CdZnS<sub>2</sub>, (110) film, ~10 Å thick ({21-30} of the parent hexagonal lattice), outermost S replaced by O by HISS → computed minimum direct energy gap 3.533 eV
YScO<sub>4</sub> (Cm), (010) facet, 8.9 Å slab by HSE06 → computed minimum direct energy gap 3.980 eV
CsBr<sub>3</sub> (caesium tribromide) (Pnma), (010) facet, 16.4 Å slab by HISS+SOC → computed minimum direct energy gap 3.703 eV
ScAlTa<sub>2</sub>O<sub>8</sub> (Cmmm) by HSEsol → computed minimum direct energy gap 3.922 eV, directional harmonic mean hole mass ⟨1/m<sub>h</sub>*⟩⁻¹ 1.834 m₀
KNa<sub>2</sub>VSe<sub>4</sub> (I-42m), (100) facet, 7.5 Å slab by BEEF-vdW → computed minimum direct energy gap 1.199 eV
Ba<sub>4</sub>SbTe<sub>2</sub>Br (I4/mmm), (100) facet, 6.9 Å slab by HSE06 → computed minimum direct energy gap 1.587 eV
SrIn2I4 (C2/m), (001) surface, 16.4 Å film by HSE06 → computed minimum direct energy gap 3.307 eV
CuGeNO (Pmc21), (010) surface, 13.5 Å film by HSE06 → computed minimum direct energy gap 2.773 eV
BiSbSeTe2 (R-3m), sheet, 3 layers by HISS+SOC → computed minimum direct energy gap 0.160 eV
valentinite (antimony sesquioxide) by HSE06@PBE → computed minimum direct energy gap 3.095 eV [expt.: band gap = 3.32 eV (powder, UV-Vis diffuse reflectance)]
In<sub>3</sub>AlN<sub>2</sub>As<sub>2</sub> (Cm), (010) facet, 7.3 Å slab by HSE06 → computed minimum direct energy gap 0.727 eV
Ga3Al2Sb5 (C2), (100) surface, 14.5 Å film by HISS → computed minimum direct energy gap 0.965 eV [expt.: Al0.4Ga0.6Sb (alloy, F-43m): band gap = 1.16 eV (300 K, cast ingot, p-type 8.6e17 to 2.8e18 cm-3, optical)]
GeSi<sub>2</sub> (Pmna), (001) facet, slab thickness 11.0 Å, H-passivated by sX-LDA → computed minimum direct energy gap 1.199 eV
LiZnCl3 (Cmc21) by GLLB-SC → computed minimum direct energy gap 7.173 eV
SrIn<sub>2</sub>N<sub>2</sub> (P6<sub>3</sub>/mmc), (11-20) facet, 3.5 Å slab by HSE06 → computed minimum direct energy gap 1.369 eV
Y<sub>3</sub>Sc<sub>2</sub>AlN<sub>6</sub> (C2/m), (010) facet, 4.9 Å slab by HSE06 → computed minimum direct energy gap 0.503 eV
SrTa<sub>2</sub>O<sub>6</sub> (strontium metatantalate), (010) film, slab thickness of about 8 Å, indexed in the ordered cell, Ta atoms nearest the surface replaced with Sb by HSE06 → computed minimum direct energy gap 4.186 eV
CaHgO<sub>2</sub> (P6<sub>3</sub>/mmc), (11-20) facet, 8.9 Å slab by HSE06 → computed minimum direct energy gap 3.696 eV
CaCuBi (Pnma), (010) facet, 9.2 Å slab by HSE06 → computed minimum direct energy gap 0.277 eV
ZrPtSSe3 (Pm) by sX-LDA → computed minimum direct energy gap 0.787 eV
Al3GaInSb5 (Cm) by HSE03 → computed minimum direct energy gap 1.262 eV
ZrSnS<sub>4</sub> (Cm), sheet, 1L by rVV10 → computed minimum direct energy gap 0.750 eV
Mg<sub>2</sub>STe (I-42d), (110) facet, 8.6 Å slab by GGA-PBEsol → computed minimum direct energy gap 2.625 eV
MgHgTe<sub>2</sub> (Pmn2<sub>1</sub>), (100) facet, 6.9 Å slab by HISS+SOC → computed minimum direct energy gap 2.360 eV
SrTlO<sub>2</sub>Br (P2<sub>1</sub>/m), (010) facet, 8.7 Å slab by GGA-PBEsol → computed minimum direct energy gap 1.988 eV
SbAsTe3 (C2/m), sheet, 1 layer by HSE06+D3 → computed minimum direct energy gap 0.747 eV
AuAlS<sub>2</sub> (R-3m) by HSEsol → computed minimum direct energy gap 2.973 eV
Pb4SnTe5 (Immm), (100) surface, 4.5 Å film by HSE03 → computed minimum direct energy gap 1.438 eV [expt.: Pb0.8Sn0.2Te (alloy, Fm-3m): band gap = 0.21 eV (300 K, p-type, near-surface region, from extrapolation of capacitance curve, electrolyte capacitance-voltage)]
Mo<sub>3</sub>S<sub>2</sub>Se<sub>3</sub>Te (Cm), sheet, 1L by HSE06+D3(BJ) → computed minimum direct energy gap 1.931 eV, directional harmonic mean hole mass ⟨1/m<sub>h</sub>*⟩⁻¹ 0.593 m₀
CdZn<sub>4</sub>Se<sub>2</sub>Te<sub>3</sub> (Cm) by GGA-PBEsol → computed minimum direct energy gap 0.804 eV
Ra<sub>2</sub>AsI (R-3m), (11-20) facet, 4.9 Å slab by HISS → computed minimum direct energy gap 1.660 eV
RuSbAs (P2<sub>1</sub>/c) by HSE06 → computed minimum direct energy gap 1.111 eV